Calculated properties

Calculations on an ultrathin sheet of SnSiS2Se2 (ε_biax = +1.5% in plane) with r²SCAN yield a mean nearest-neighbour distance of 2.453 Å, a thickness between the outermost atoms of 2.888 Å, a shortest Sn–X distance (X in the first shell) of 2.585 Å and a longest Sn bond length in the first coordination shell of 2.672 Å.
Calculations on BTO (space group Amm2) ((010)-plane biaxial strain: +1.5%, cell clamped out of plane) with HSE06 yield a theoretical band gap Eg of 3.51 eV. In experiments on BaTiO3 (P4mm), the band gap is 3.3 eV (n-type).
With WC, we obtain for a sheet of GeS (-1.2% biaxial strain in its plane) a directional harmonic mean hole mass ⟨1/mh*⟩⁻¹ of 0.158 m_0.
With vdW-DF-cx, we obtain for HfZr3O8 (space group Amm2) (-2% biaxial strain in the (001) plane) a theoretical band gap Eg of 4.30 eV.
With PBEsol, we obtain for cubic antiperovskite MgCNi3 a theoretical band gap Eg of 0.00 eV. In experiments on it, the band gap is 0 eV (a metal, no gap).
With PBE, we obtain for Na2SeO (space group P31m) a volume per atom of 20.2 A^3/atom.
With Tersoff (force field), we obtain for ordered Ge0.25Si0.75 (space group R3m) (-1% (0001) biaxial strain) (remark: without LO-TO splitting) a highest-frequency Γ mode without LO–TO splitting of 530 cm⁻¹. Experiment gives Ge0.25Si0.75 (diamond-type random alloy, Fd-3m) a highest zone-centre phonon of 502 cm⁻¹ (film, 300 K, Raman scattering).
Calculations on cubic perovskite cesium cadmium fluoride (+3.6% uniaxial deformation along [001]) with PBEsol+D3(BJ) yield an elastic strain energy of 5.932 meV per atom and a σ_uniaxial (tensile > 0) of 3.111 GPa.
With PBE+D3(BJ), we obtain for GaVS2Se2 (space group P2/m) (+5.4% shear strain between [010] and [100]) a mean nearest-neighbour distance of 2.415 Å, a shortest V–X distance (X in the first shell) of 2.341 Å and a longest V bond length in the first coordination shell of 2.486 Å.
With PET-OMat-S (machine-learned potential), we obtain for 2H-SiC (space group P63mc) a bulk modulus of 209 GPa. In the lab, SiC (β (3C), F-43m) shows a bulk modulus of 225 GPa (298 K, from elastic constants).
With TPSS, we obtain for InAl5N6 (space group P3m1) a theoretical band gap Eg of 1.28 eV.
Calculations on Al3PAs2 (space group Cc) with PET-MAD-S 1.6+D3(BJ) (machine-learned potential) yield a bulk modulus of 73 GPa.
With PBE+D3(BJ), we obtain for 3R-molybdenum disulphide (space group R3m) (-0.75% (0001) biaxial strain) a lattice parameter a of 3.128 Å, a unit-cell edge length c of 18.03 Å, a crystal density of 5.218 g cm⁻³, a mean nearest-neighbour distance of 2.394 Å, a shortest Mo–X distance (X in the first shell) of 2.393 Å and a longest Mo bond length in the first coordination shell of 2.394 Å. As measured, unstrained MoS2 (3R, R3m) has a = 3.16, c = 18.33 Å and a density of 5.0098 g/cm³ (single crystal).
With rev-vdW-DF2, we obtain for PbGeSSe (space group Pm) a directional harmonic mean hole mass ⟨1/mh*⟩⁻¹ of 0.309 m_0.
With PBE, we obtain for Ta3VPt9Cu3 (space group P-6m2) a lattice parameter a of 5.557 Å and a unit-cell edge length c of 9.182 Å.
Calculations on ruthenium (space group Fm-3m) with PBE yield a C44 of 252.5 GPa, a Poisson's ratio from the Hill-averaged bulk and shear moduli of 0.250, a polycrystalline longitudinal sound velocity of 6.893 km s⁻¹, a polycrystalline transverse sound velocity of 3.978 km s⁻¹ and a θD from elastic constants of 547.2 K. Experiment gives Ru (A3, P63/mmc) a Debye temperature of 580 K. Experiment gives Ru (hcp, P63/mmc) a Poisson's ratio of 0.25 (298 K, annealed), a longitudinal speed of sound of 6530 m/s, or 6.53 km/s (293 K) and a transverse speed of sound of 3740 m/s.